First-principles data

Crystal; Space group; System; Method; Remark; Result; observed
β-iron selenide; No. 129; -; vdW-DF2; in its own antiferromagnetic order; net moment 0.00 μB per atom; -
alpha-KNO3; Pnma; on the r2SCAN+rVV10 structure; DFT (r2SCAN); -; electronic permittivity 2.12; -
rock-salt PbSe; Fm-3m; -; r2SCAN-L; -; calculated least direct gap 0.69 eV; smallest direct gap = 0.29 eV (rocksalt, 300 K)
cubic sodium bromate; No. 198; -; RPBE; -; volume 17.6 Å³ per atom; volume = 15.09 Å³/atom (diffraction)
calcium metagermanate perovskite; No. 62; -; PBE+D3; -; "isotropic shear modulus 104 GPa; isotropic Young's modulus 261 GPa; isotropic Poisson's ratio 0.252; elastic constant C11 299 GPa; elastic constant C12 110 GPa; elastic constant C13 104 GPa"; shear modulus = 109 GPa (perovskite, isotropic aggregate)
rock-salt VN; Fm-3m; -; BLYP; -; "elastic constant C33 470 GPa; elastic constant C44 122 GPa; elastic constant C66 122 GPa"; VN (Fm-3m): C44 = 133 GPa (film, line-focus acoustic microscopy)
α-aluminum oxyhydroxide; -; -; revPBE; -; "lattice constant a 9.588 Å; lattice constant b 2.891 Å; lattice constant c 4.490 Å"; a = 9.421, b = 2.845, c = 4.401 Å (diffraction, on the paper's own axes)
calcite calcium carbonate; No. 167; -; MS2, Reuss's bound, as under hydrostatic pressure; -; bulk modulus 76 GPa; bulk modulus = 70.2 GPa (calcite, isotropic polycrystalline average)
monoclinic Cu2GeS3; Cc; -; revPBE; -; "isotropic shear modulus 32.2 GPa; isotropic Young's modulus 82.9 GPa; isotropic Poisson's ratio 0.287; elastic constant C11 120 GPa; elastic constant C12 42.1 GPa; elastic constant C13 34.8 GPa"; -
rhombohedral Na₃Li(SO₄)₂·6H₂O; No. 161; -; rev-vdW-DF2; -; energy of formation -1.42 eV per atom; -
pyrite-type ruthenium diselenide; -; -; r2SCAN0; -; energy of formation -0.76 eV per atom; formation enthalpy = -161.5 kJ/mol, or -0.5579 eV/atom (pyrite type, 298 K)
orthorhombic lanthanum rhodate; No. 62; -; DFT (PBE); -; volume 12.8 Å³ per atom; volume = 12.43 Å³/atom (294 K, diffraction)